{"formula": "KSrCO3F", "sg": "P-6m2", "case": "uniaxial strain ε = +0.75% along [0001]", "xc": "r2SCAN", "computed minimum direct band gap [eV]": 4.701, "measured": "unstrained KSrCO3F (P-6m2): optical gap = 6.36 eV (single crystal, UV transmission cut-off wavelength)"}